DFT results

compound  space group  case  experimental value  functional  remark  result
N1 Nb1 Ta1  P1, #1  -  -  RPBE  -  calculated VBM–CBM gap 0.0 eV
lithium indium oxide (LiInO2)  R-3m, #166  substitutional nitrogen on the oxygen site (N_O), 1 out of 14  LiInO2 (I41/amd): optical gap 4.0 eV (from a Tauc plot, at an unstated temperature, by diffuse reflectance, on a powder)  DFT (PBE)  -  calculated largest eigenvalue gap in the neighborhood of the Fermi level 1.328 eV; calculated E_LUMO − E_HOMO 0.440 eV
In4TeSeS2  Pm  sheet, 1 layer  -  rev-vdW-DF2  doubtful  E_vac − E_CBM 4.9 eV
titanium diselenide (TiSe2)  -  substitutional bismuth on the titanium site (Bi_Ti) in a sheet, doped with 25% bismuth  -  DFT (PBE)  -  work function Φ 5.5 eV
Al1 Cu2 In1 O4  P-3m1, #164  neutral antisite aluminum on the indium sublattice (Al_In), 32-atom supercell, elemental reference states  -  DFT (PBEsol)  -  formation enthalpy -4.2 eV
O4 Ru1 W1 (010)  Cmmm, #65  3.4 Å thick layer  -  PW91  -  γ_surf 0.8 J m-2
Co1 Cu2  Fm-3m, #225  -  -  MACE-MPA-0 (machine-learned potential)  -  bulk modulus K 88 GPa
Cd2 S2 Se1 Zn1 (100)  I-4m2, #119  4.1 Å thick layer  -  TPSS  -  E_vac − E_CBM 3.4 eV